How well do first-principles methods describe Na2SrMnV2O8 (P21/c)?

Volume: calculated: r2SCAN+U 13.12 Å³/atom; DFT (r2SCAN) 13.01 Å³/atom | measured: 13.29 Å³/atom (293 K, diffraction)